Simulation summary

compound, symmetry, system, functional, remark, result, observed
Bi1 S3 Sb1, Cc, -, DFT (LDA), doubtful: it includes the strain energy of another functional's geometry, formation energy from the elements -0.3 eV/atom, -
Ag2 Rb2 Se4 Zr1, C222, -, DFT-HSE06, -, computed energy band gap 2.5 eV, -
LaNi3PtAl6, Amm2, -, SevenNet-0 (machine-learned potential), -, lowest zone-center optical phonon frequency (negative if imaginary) 67.35 cm-1, -
NaAgPbSe2, P2/c, -, DFT-HSE06, -, "computed direct gap E_g,dir 2.452 eV", -
Na3 P1 Te4, Pmn2₁, -, DFT-PBEsol, -, CBM effective mass 0.73 m₀, -
Bi2 Se3, C2/m, -, HSE06+D3, -, volume per atom 29 Å³ per atom, Bi2 Se3 (R-3m): volume 28.38 Å³/atom (diffraction)
Ge2 Hf1 Ni4 Si2 Zr2, Immm, -, DFT-PBEsol, -, volume per atom 14 Å³ per atom, -
Al1 Hf1 Pd6, P4/mmm, -, PET-OMat-S (machine-learned potential), -, G_Hill 67.12 GPa; Hill-averaged Young's modulus 177.4 GPa; elastic stiffness coefficient c11 227.1 GPa; elastic stiffness coefficient c12 136.4 GPa; elastic stiffness coefficient c13 138.2 GPa; elastic stiffness coefficient c33 211.4 GPa, -
Ni4 Pt7, P1̄, -, DFT-r2SCAN, -, magnetization M 0.6 Bohr magnetons per atom, -
Al1 Se2, P1̄, with the lattice vectors of AlS₂, HSE06+D3, -, K_0 33 GPa, -
YPt3, Pm-3m, on the lattice of YSn3, DFT-r2SCAN, -, density of states within about 0.2 eV of the Fermi energy 1.006 states/eV per atom, -
AgSc4AlSe8, P-42m, -2.4% uniaxial strain along [100], SevenNet-l3i5 (machine-learned potential), -, energy relative to the unstrained structure 0.820 meV per atom; uniaxial normal stress (compression negative) -0.333 GPa, -